We ran optB88-vdW on a 2D sheet of Mo2W2S5Se3 (+3.6% uniaxial strain in its plane, at right angles to a shortest lattice vector, other dimensions held) (remark: doubtful) and found that its ionization potential is 5.28 eV.

When GaInSc2O6 (space group #164) (-1.5% uniaxial strain along [0001]) is calculated with SevenNet-l3i5 (machine-learned potential), the volume is 12.5 Å³/atom.

In experiments on Sn (Fd-3m), the bulk modulus is 43 GPa (diamond cubic (alpha)). When alpha-Sn is calculated with PET-OMAD-S (machine-learned potential), the bulk modulus is 42 GPa.

When Mn4Ba3Si16 (space group #139) is calculated with GGA-PBE, the lattice constant a is 6.415 Å and the lattice constant c is 20.44 Å.

We ran AM05 on GeBi2SeTe3 (space group #44) (at 3 GPa) and found that its volume is 30.2 Å³/atom.

We ran GGA-PBEsol on a sheet of W3MoS8 (-2% uniaxial strain in its plane, at right angles to a shortest lattice vector) and found that its mean distance to the nearest neighbour is 2.382 Å, its height between the outermost atoms is 3.149 Å, its shortest distance from Mo to its first shell of neighbours is 2.381 Å, its longest distance from Mo to its first shell of neighbours is 2.398 Å and its transverse strain in the plane is 0.460 %.

When BiLiO3 (space group #161) is calculated with LAK (remark: doubtful: it includes the strain energy of another functional's geometry), the formation energy is -1.37 eV/atom.

We ran HSE06@PBE on CdSO4 (space group #216) (at 1.5 GPa) and found that its calculated smallest direct gap is 5.569 eV.

We ran PET-MAD-S 1.6 (machine-learned potential) on InS (space group #225) (on the lattice of InSe) and found that its bulk modulus is 42 GPa.

We ran GW (G0W0@LDA) on Al2InAsSb2 (space group #8) and found that its calculated band gap is 0.98 eV.

We ran GGA-PBE on Ta2Nb2VMoN6 (space group P-6) (+3% uniaxial strain along [0001], other dimensions held) and found that its density of states within about 0.4 eV of the Fermi level is 0.380 states/eV per atom.

When FeS (space group P63/mmc) is calculated with PET-OMat-S (machine-learned potential) (remark: doubtful: it relaxed to a cell whose proportions differ from the given one's by over 8%; without LO-TO splitting), the highest zone-center phonon is 347 cm-1.

When TiHfY2O7 (space group #8) (at 5 GPa) is calculated with GGA-PBE (remark: doubtful), the hole mass (harmonic mean over directions) is 3.224 m_e.

We ran GGA-PBEsol on MoW2O9 (space group #65) (-2.25% uniaxial strain along [010], other dimensions held) and found that its energy relative to the unstrained cell is 9.587 meV/atom and its uniaxial stress, positive in tension is -8.755 GPa.

When Ir2GaAs (space group P-6m2) is calculated with GGA-PBEsol, the density of states within about 0.2 eV of the Fermi level is 0.369 states/eV per atom and the mean Fermi velocity is 7.705 10⁵ m/s.

When Ni2NbZrGe2 (space group #6) is calculated with GGA-PBE, the largest spin moment on one atom is 0.000 μB.

We ran PBEsol+D3 on In4TeSe2S (space group #156) and found that its calculated band gap is 0.22 eV.

When ordered Hf0.5Ti0.5O2 (space group #166) (at 15 GPa) is calculated with GGA-PBEsol, the change in volume is -4.909 %.

When LuGaO3 (space group #12) is calculated with PW91, the calculated band gap is 2.77 eV.

When Ta2RuAlPb4O12 (space group #139) is calculated with GGA-PBEsol, the formation energy is -1.96 eV/atom.

As measured, unstrained ZrNBr (Pmmn) has a volume of 21.37 Å³/atom (diffraction). When α-ZrNBr (-0.8% biaxial strain in the (001) plane) is calculated with MACE-MPA-0+D3(BJ) (machine-learned potential), the volume is 21.0 Å³/atom.

We ran GGA-PBEsol on NbNiO4 (space group #71) (on the lattice of FeNbO4) and found that its calculated band gap is 0.00 eV.

When ordered Ge0.25Si0.75 (space group #8) (+0.75% uniaxial strain along [100]) is calculated with DFT-LDA, the hole mass (harmonic mean over directions) is 0.173 m_e.

When ZrHf2La (space group #25) is calculated with GGA-PBEsol, the volume is 24.2 Å³/atom.